First-principles data

Calculations on SnCoCuAg (space group #216) with GGA-PBE yield a volume of 16 Å³ per atom.
Calculations on matlockite PbFCl (-1.5% biaxial strain in the (001) plane) with LDA (remark: without LO-TO splitting) yield a highest zone-center phonon frequency of 311 cm⁻¹.
With PET-OMat-S (machine-learned potential), we obtain for a free-standing 2D crystal of SnS (tin monosulfide) (+3.2% uniaxial strain along a shortest lattice vector, other dimensions held) a lowest optical phonon at the zone centre (negative if imaginary) of 49.99 cm⁻¹.
Calculations on Cd3S2Se (space group #8) (-2.25% biaxial strain in the (100) plane, other dimensions held) with GGA-PBEsol yield a mean electron effective mass of 0.10 electron masses.
With GGA-PBE, we obtain for a free-standing 2D crystal of Sn3HfS7Se a mean distance to the nearest neighbour of 2.578 Å, a height between the outermost atoms of 3.128 Å, a lattice constant a of 7.430 Å, a lattice constant b of 12.89 Å and a mean distance from the Hf site to its 6 nearest neighbours of 2.605 Å.
Calculations on a free-standing 2D crystal of SnZrS2Se2 (+2% biaxial strain in its plane) with GGA-PBEsol yield a mean distance to the nearest neighbour of 2.619 Å, a height between the outermost atoms of 3.163 Å, a shortest distance from S to its first shell of neighbours of 2.561 Å and a longest distance from S to its first shell of neighbours of 2.665 Å.
Calculations on 1T-VS2 (space group P-3m1) (on the lattice of CrS2) with r2SCAN+rVV10 yield a mean Fermi velocity of 1.498 10⁵ m/s and a largest spin moment on one atom of 1.139 μB.
With GGA-PBEsol, we obtain for LiSb (space group P4/mmm) a bulk modulus of 44 GPa.
Calculations on Zn3Cd2Mg2O7 (space group #160) with SevenNet-0 (machine-learned potential) yield a bulk modulus of 110 GPa.
With r²SCAN, we obtain for WSnO5 (space group #38) a volume of 14 Å³ per atom.
Calculations on AlAg2Sc (space group #225) with GGA-PBE yield a density of states within about 0.2 eV of the Fermi level of 0.407 states/eV per atom, a mean Fermi velocity of 5.992 10⁵ m/s, a Drude plasma energy (mean over directions) of 4.738 eV and a resistivity times mean free path, ρλ (mean over directions) of 13.85 10⁻¹⁶ Ω m².
Calculations on PtTaS4 (space group #10) (at 0.5 GPa) with r²SCAN yield a density of states within about 0.2 eV of the Fermi level of 0.532 states/eV per atom.
With PET-MAD-S 1.6 (machine-learned potential), we obtain for Pb2Ir3La (space group #191) a lowest optical phonon at the zone centre (negative if imaginary) of -64.04 cm⁻¹.
With optB86b-vdW, we obtain for AgAuNb2Sc2 (space group #1) (Cm order) a density of states within about 0.4 eV of the Fermi level of 0.803 states/eV per atom.
Calculations on LaFeO3 (lanthanum ferrite) (space group #221) with MS2 yield a net magnetic moment of 0.2 μB per atom. As measured, LaFeO3 (orthorhombic perovskite, Pnma) has a saturation moment per atom of 0.0088 μB (single crystal, in a saturating field, weak ferromagnetic moment of canted antiferromagnet).
With HSE06, we obtain for NiAs-type MgS (space group P63/mmc) a calculated band gap of 4.5 eV.
Calculations on ZrHfS4 (space group #164) (-2.4% uniaxial strain along [1-100]) with LDA (VWN) yield a calculated smallest direct gap of 1.248 eV.
Calculations on PtTl2 (space group I4/mcm) with PET-OMat-S (machine-learned potential) yield a shear modulus (Hill average) of 17.63 GPa, a Young's modulus (Hill average) of 47.93 GPa, an elastic constant C11 of 88.07 GPa, an elastic constant C12 of 48.62 GPa, an elastic constant C13 of 30.74 GPa and an elastic constant C33 of 115.0 GPa.
Calculations on LN-type zinc metatitanate with SevenNet-l3i5 (machine-learned potential) yield a volume of 11 Å³ per atom.
Calculations on PtHfSi2 (space group #47) (on the lattice of TiPtSi2) with SCAN yield a density of states within about 0.2 eV of the Fermi level of 0.418 states/eV per atom and a mean Fermi velocity of 6.213 10⁵ m/s.
Calculations on TiZrS4 (space group #166) with optB88-vdW (remark: doubtful: it includes the strain energy of another functional's geometry) yield a formation energy of -1.3 eV per atom.
With PW91, we obtain for β-molybdenum disilicide (remark: doubtful: the gap is so narrow that the bands may be crossed or inverted) a calculated smallest direct gap of 0.513 eV.
With SevenNet-0 (machine-learned potential), we obtain for Lu2VCrO6 (space group P4/mmm) (remark: without LO-TO splitting) a highest zone-center phonon frequency of 866 cm⁻¹.
With r²SCAN, we obtain for ZrSi2CGe2 (space group #44) a density of 4.361 g/cm³, a mean distance to the nearest neighbour of 2.110 Å, a lattice constant a of 3.856 Å, a lattice constant b of 11.00 Å, a lattice constant c of 5.471 Å and a mean distance from the Zr site to its 2 nearest neighbours of 2.204 Å.
Calculations on CuCdS2 (space group #156) with PBE+D3 yield a density of states within about 0.2 eV of the Fermi level of 0.540 states/eV per atom and a mean Fermi velocity of 3.600 10⁵ m/s.
Calculations on Ni6FeOs (space group #12) (+1.5% biaxial strain in the (001) plane) with GGA-PBE yield a volume of 12 Å³ per atom.
With LDA, we obtain for HgBr (space group I4/mmm) a volume of 28 Å³ per atom. Measurements on it find a volume of 30.00 Å³/atom (diffraction).
With HSE06@PBE, we obtain for AlGa3N4 (space group #38) (+2% uniaxial strain along [010]) a calculated smallest direct gap of 3.433 eV. In the lab, AlGa3N4 (alloy, P63mc) shows a band gap of 3.95 eV (film, 106 nm, 300 K, spectroscopic ellipsometry).
Calculations on SnHfO4 (space group Cmmm) with MACE-MPA-0 (machine-learned potential) yield a shear modulus (Hill average) of 92.77 GPa, a Young's modulus (Hill average) of 238.8 GPa, a Poisson's ratio (Hill average) of 0.287, a longitudinal speed of sound in a polycrystal of 6.279 km/s, a transverse speed of sound in a polycrystal of 3.432 km/s and an elastic Debye temperature of 488.5 K.
Calculations on Ca2KRbF6 (space group #225) (+1% uniaxial strain along [001]) with HSE06@PBE yield a calculated band gap of 8.5 eV.
Calculations on Mn2SeTe (space group #10) (-3% uniaxial strain along [001]) with HSE06 yield a net magnetic moment of 0.0 μB per atom.
With GGA-PBEsol, we obtain for Zr3HfO8 (space group #47) a formation energy of -3.5 eV per atom.